Computed values

crystal & space group & system & method & remark & result & experiment \\
\hline
CdMgS$_{2}$ & P3m1, no. 156 & - & HSE06@PBE & - & calculated band gap 3.0 eV & - \\
HfWO$_{4}$ & Pmmm, no. 47 & - & PET-OMAD-S (machine-learned potential) & without LO-TO splitting & highest zone-center phonon 792 cm⁻¹ & - \\
CdZnTe$_{2}$ & P3m1, no. 156 & - & PBE+D3 & - & volume 31 Å³ per atom & - \\
MnPdGe & P$\bar{6}$2m, no. 189 & AFM, alternating (0001) planes & PBE & - & magnetic moment 0.0 μB per atom & MnPdGe (P-62m): saturation moment per atom 1.167 μB (powder, 6 K, saturation magnetization) \\
tungsten ditelluride & - & free-standing 2D crystal, isotropic in-plane strain of +1.5% & HSE06@PBE & doubtful: the step to a band edge, which was taken from another method's bands, may not hold here & calculated band gap 1.4 eV & - \\
Si$_{2}$GeN$_{4}$ & P1, no. 1 & +1% [010] uniaxial strain, lateral dimensions fixed & GFN1-xTB (tight binding) & - & calculated band gap 3.7 eV & - \\
KFeAsO$_{4}$ & P2$_{1}$2$_{1}$2$_{1}$, no. 19 & - & PBE+U & - & volume 17 Å³ per atom & - \\
cesium strontium chloride & P1, no. 1 & using the CsSrBr$_{3}$ cell parameters & PBE & - & mean distance to the nearest neighbour 3.141 Å; mean distance from the Cl site to its 2 nearest neighbours 3.017 Å & - \\
Cr$_{2}$WMoN$_{4}$ & P3m1, no. 156 & (0001) biaxial strain, ε$_{∥}$ = -3.6%, ε$_{⊥}$ = 0 & PBE & doubtful & density of states within about 0.4 eV of the Fermi level 0.531 states/eV per atom & - \\
TiTaCSi & R3m, no. 160 & - & revTPSS & - & density of states within about 0.2 eV of the Fermi level 0.564 states/eV per atom; mean Fermi velocity 4.500 10⁵ m/s & - \\
Co$_{9}$Pd & Amm2, no. 38 & - & PET-OMat-S (machine-learned potential) & - & shear modulus (Hill average) 85.27 GPa; Young's modulus (Hill average) 216.9 GPa; Poisson's ratio (Hill average) 0.272; longitudinal speed of sound in a polycrystal 5.398 km/s; transverse speed of sound in a polycrystal 3.021 km/s; elastic Debye temperature 445.9 K & - \\
PdFe & C2/m, no. 12 & - & PBEsol & - & calculated band gap 0.0 eV & - \\